Computed values

According to r2SCAN meta-GGA, CaPd$_2$B (P6$_2$22) has a formation energy of -0.57 eV per atom.
At the r2SCAN meta-GGA level, Ir$_{12}$Zn$_{12}$B (Cm) shows a formation energy of -0.19 eV per atom.
At the r2SCAN meta-GGA level, Sc$_8$C$_4$N (R-3m) shows a surface energy of the lowest termination of the easiest face of 1.01 J/m² and a work function of the lowest termination of the easiest face of 4.20 eV.
According to r2SCAN meta-GGA, CaHf$_2$ZrN$_4$ (01-18) (R-3m) has a surface energy of 1.39 J/m².
According to r²SCAN+rVV10, NH$_4$Cd$_2$ClF$_4$ (Pnma) has a density of 4.35 g/cm³, an energy above competing phases of 16 meV/atom and a cohesive energy of 3.41 eV/atom.
According to r²SCAN+U, BaNiO2 (#63) has a volume of 15.7 Å³ per atom. In experiments on it, the volume is 15.66 Å³/atom (diffraction).
At the r2SCAN meta-GGA level, the (100) surface of LaSiO3 (P21/c) shows an ionization energy of 4.09 eV.
At the HSE06+D3 level, TlIn$_7$P$_8$S$_{32}$ (I-4) shows a calculated band gap of 2.80 eV.